Calculated properties

At the HSE06 hybrid DFT level, ordered Hf₀.₂Zr₀.₈ [Immm, no. 71] shows an enthalpy of formation of 0.00 eV/atom.
At the SevenNet-0 (machine-learned potential) level, LiBiS₂ [R3̄m, no. 166] (+0.75% (0001) biaxial strain) shows an energy relative to the unstrained structure of 0.651 meV per atom and an avg. in-plane stress (+ = tension) of 0.638 GPa.
According to r2SCAN meta-GGA, CsRb2ReO4 [I-4] has a wavenumber of the lowest-lying optical phonon at the Brillouin zone centre (negative if imaginary) of 53.81 cm⁻¹, a mean high-frequency relative permittivity of 3.053, a polarization-averaged long-wavelength refractive index of 1.747 and a birefringence Δn (ne − no) of -0.049.
At the HSE06+D3(BJ) level, Sn₂NbTe₂ [I4/mmm, no. 139] shows an enthalpy of formation of -0.11 eV/atom.
At the DFT-LDA level, ordered PbS₀.₇₅Te₀.₂₅ [Cmmm, no. 65] shows an enthalpy of formation of -0.52 eV/atom.
At the DFT (PBEsol) level, Ti2Ge [I4/mcm] shows a volume per atom of 15.8 Å3/atom.
According to PET-OMat-S (machine-learned potential), Ba₂SnO₄ [Pbam, no. 55] has a bulk modulus B0 of 88 GPa.
At the r2SCAN meta-GGA level, MgCdSSe [P3m1] (at 2 GPa) shows a length of lattice vector a of 4.125 Å, a c-axis length of 6.742 Å, a D_calc of 4.141 g/cc, a mean NN distance of 2.501 Å, a min. Mg–1NN distance of 2.466 Å and a distance from magnesium to the furthest atom in its first coordination sphere of 2.548 Å.
At the SevenNet-l3i5 (machine-learned potential) level, GaAlB2N4 [Cm] (-2.4% biaxial strain in the (100) plane) shows a volume per atom of 8.1 Å3/atom.
At the HSE06+D3(BJ) level, alpha-SnO (-3% [110] uniaxial strain) shows a calculated Eg of 0.00 eV. Experimentally, unstrained SnO (P4/nmm) has a band gap of 0.7 eV.
According to SevenNet-l3i5 (machine-learned potential), Cu₃PSe₄ [P4̄3m, no. 215] (+1% (001) biaxial strain) has a volume per atom of 21.1 Å3/atom. Experimentally, unstrained Cu3PSe4 (Pmn21) has a volume of 20.39 Å³/atom (diffraction).
At the DFT (PBEsol) level, ordered ZnS₀.₈Te₀.₂ [P3m1, no. 156] (-3% [11̄00] uniaxial strain, lateral dimensions fixed) shows a wavenumber of the lowest-lying optical phonon at the Brillouin zone centre (negative if imaginary) of 21.30 cm⁻¹.